Computed values

| formula | space group | case | theory | volume [Å³/atom] | observed |
|---|---|---|---|---|---|
| monoclinic Cd₃SbI₃ | Pm | - | PET-OMat-S (machine-learned potential) | 43.8 | - |
| orthorhombic dinickel silicide (Ni₂Si) | Pnma | uniaxially strained by +1% along [010] | HSE06 | 10.7 | unstrained Ni2Si (Pnma): volume = 10.92 Å³/atom (diffraction) |
| cubic manganese aluminum (MnAl) | Pm3̄m | - | r2SCAN-L | 12.6 | - |
| tetragonal V₃Rh₂Pt | P4/mmm | - | r2SCAN | 13.6 | - |
| monoclinic Na₃Mn₂AsO₆ | C2/m | - | PBEsol | 11.0 | - |
| orthorhombic MgScPt₄Ge₂ | Amm2 | - | r2SCAN | 16.4 | - |
| tetragonal Ba₂AgAu₄Sb₃ | P4̄m2 | uniaxially strained by +1.5% along [110] | r2SCAN | 26.1 | - |
| Fe4Co2PdNi | P4mm | +1% uniaxial strain along [110] | PBEsol | 11.6 | - |